Computed values

crystal; space group; observed; functional; result
hexagonal SrAs; #189; -; r2SCAN+rVV10 shifted to the HSE06 gap; "ordinary-ray index of refraction at a wavelength of 589 nm 2.79; refractive index n in the crystallographic c direction at λ = 589 nm 4.10"
La10NiSi5; Fmm2; -; r2SCAN; "La-5d N(EF) per eV per La atom 0.78; La-4f N(EF) per eV per La atom 0.066; Ni-3d N(EF) per eV per Ni atom 0.28; Si-3p N(EF) per eV per Si atom 0.15"
triclinic C₂₀H₁₆Cu₂N₄O₂₁V₈; #2; -; r2SCAN+rVV10; Weiss constant θ -31 K
Ag2Zn6Al; C2/c; -; r2SCAN; "main component Vzz of the EFG tensor at Ag 4.32 ×10²¹ V/m²; Ag quadrupolar asymmetry parameter ηQ 0.70; main component Vzz of the EFG tensor at Al -0.37 ×10²¹ V/m²; Al quadrupolar asymmetry parameter ηQ 0.20; Al quadrupolar coupling magnitude 1.32 MHz; highest NQR transition frequency for Al 0.394 MHz"
monoclinic AgNb₁₃O₃₃; #5; -; r2SCAN; "electron effective mass along [010] 0.47 m₀; effective mass of electrons along the crystallographic c axis 1.2 m₀"
Mg12PdCu6; Im-3; -; r2SCAN; "interband imaginary permittivity ε″ at 0.5 eV 91; interband imaginary permittivity ε″ at 0.75 eV 84; interband imaginary permittivity ε″ at 1 eV 98; interband imaginary permittivity ε″ at 1.25 eV 56; interband imaginary permittivity ε″ at 1.5 eV 31; interband imaginary permittivity ε″ at 2 eV 14"
HoIn; Pm-3m; volume 26.88 Å³/atom (diffraction); r2SCAN; atomic volume 25.8 Å^3/atom
Hf4TiCu; P4/mmm; -; r2SCAN; "Hf-5d N(EF) per eV per Hf atom 0.63; Ti-3d N(EF) per eV per Ti atom 1.03; Cu-3d N(EF) per eV per Cu atom 0.087"